{"compound": "MnO3Sc", "space_group": "P21/c, #14", "method": "r2SCAN", "net moment [μB per atom]": 0.00}
{"compound": "KLi2BO3", "space_group": "Pnma", "method": "r2SCAN+rVV10", "net moment [μB per atom]": 0.00}
{"compound": "BaSn3Zn", "space_group": "I4mm, #107", "system": "(112) surface plane", "method": "r2SCAN", "surface energy [J/m²]": 0.43}
{"compound": "CaFe2O4-type O4SrY2", "method": "r2SCAN, from the elastic constants", "longitudinal sound speed of a polycrystal [km/s]": 6.31, "shear sound speed of a polycrystal [km/s]": 3.58, "Debye temperature from the elastic constants [K]": 482, "experiment": "longitudinal speed of sound 6.175 km/s (polycrystal, 99% dense, ultrasonic pulse-echo), transverse speed of sound 3.479 km/s (polycrystal, 99% dense, ultrasonic pulse-echo), Debye temperature 471 K (ceramic, from elastic constants, 98.8% dense, sound velocity)"}
{"compound": "Al2MnO4", "space_group": "Imma, #74", "method": "r2SCAN", "energy of formation [eV per atom]": -2.81, "experiment": "Al2MnO4 (Fd-3m): formation enthalpy -2104.6 kJ/mol, or -3.116 eV/atom (298 K)"}
{"compound": "CrO7P2", "space_group": "P21, #4", "method": "Boltzmann equation in r2SCAN+U", "share of the lattice thermal conductivity that is tunnelling between modes at 300 K by the Boltzmann equation in r2SCAN+U [%]": 8.72, "mean width of the phonons, as a share of their frequency, at 300 K by the Boltzmann equation in r2SCAN+U [%]": 1.60}
{"compound": "ordered In1.5Ga0.5O3", "space_group": "R3, #146", "method": "r2SCAN", "volume [Å³ per atom]": 11.9}
{"compound": "InSb-I", "method": "HSE06", "net moment [μB per atom]": 0.00}
{"compound": "Ga5Mn2Sc", "space_group": "I4/mmm, #139", "method": "r2SCAN", "shear modulus [GPa]": 64, "Young's modulus [GPa]": 154}
{"compound": "GeY2", "space_group": "P-62m, #189", "method": "PBEsol", "energy of formation [eV per atom]": -0.70}
{"compound": "orthorhombic Bi2CaNb2O9", "method": "r2SCAN", "electronic permittivity by r2SCAN": 5.54}
{"compound": "AgCu2PS4", "space_group": "I-4", "method": "r2SCAN", "shear modulus [GPa]": 25, "Young's modulus [GPa]": 69}
{"compound": "BiCuTe2", "space_group": "P3m1, #156", "method": "r2SCAN", "bulk modulus [GPa]": 52}
{"compound": "GeHg2P4Si", "space_group": "I-4, #82", "method": "r2SCAN", "lattice thermal conductivity in its best direction at 300 K by the Boltzmann equation in r2SCAN [W/(m K)]": 2.70}
{"compound": "ScCrOTe2", "space_group": "P-1", "method": "r2SCAN", "remark": "the magnetic order is undecided", "net moment [μB per atom]": 0.60}
{"compound": "BiSc2Te", "space_group": "Pbcm, #57", "system": "(230) surface plane", "method": "r2SCAN", "surface energy [J/m²]": 0.82}
{"compound": "AgCuGaInTe4", "space_group": "I-4, #82", "method": "Boltzmann equation in r2SCAN", "share of the lattice thermal conductivity that is tunnelling between modes at 300 K by the Boltzmann equation in r2SCAN [%]": 2.30, "ratio of the best direction's lattice thermal conductivity to the worst's at 300 K by the Boltzmann equation in r2SCAN": 1.08, "lattice thermal conductivity in its worst direction at 300 K by the Boltzmann equation in r2SCAN [W/(m K)]": 3.45, "mean width of the phonons, as a share of their frequency, at 300 K by the Boltzmann equation in r2SCAN [%]": 2.06, "mean lattice thermal conductivity in r2SCAN at 300 K [W/(m K)]": 3.64}
{"compound": "AgPd2Pt", "space_group": "Pmmm, #47", "method": "rev-vdW-DF2", "density [g/cm³]": 13.76, "energy above competing phases [meV/atom]": 39, "states at Fermi level [per eV per atom]": 1.60}
{"compound": "GeS2Sc4", "space_group": "I4/mmm, #139", "method": "r2SCAN", "volume [Å³ per atom]": 20.6}
{"compound": "H7Mn4", "space_group": "P21/m, #11", "system": "temperature: 300, grain: 20", "method": "Boltzmann equation in r2SCAN+rVV10", "mean width of the phonons, as a share of their frequency, at 300 K by the Boltzmann equation in r2SCAN [%]": 8.00, "share of the lattice thermal conductivity that is tunnelling between modes at 300 K by the Boltzmann equation in r2SCAN [%]": 11.07}
{"compound": "Ga9Ni2Sc3", "space_group": "Immm, #71", "method": "r2SCAN", "ratio of the second-greatest to the greatest of the three principal plasma energies": 1, "share of sunlight that a flat surface absorbs [%]": 43, "transmittance of daylight through a film 10 nm thick [%]": 17, "plasmonic quality −ε1/ε2 at 800 nm": 0.00, "reflectance at 800 nm [%]": 56, "contrast of the reflectance between polarisations at 800 nm [points]": 9}
{"compound": "CdMg2Te5Zn2", "space_group": "I-4m2, #119", "method": "r2SCAN", "electronic permittivity": 6.47}
{"compound": "AsBiCd2O6", "space_group": "Cmc21, #36", "method": "r2SCAN", "volume [Å³ per atom]": 14.2}
{"compound": "Ga4Al2O9", "space_group": "P-3c1", "method": "r2SCAN", "shear modulus [GPa]": 119, "Young's modulus [GPa]": 308}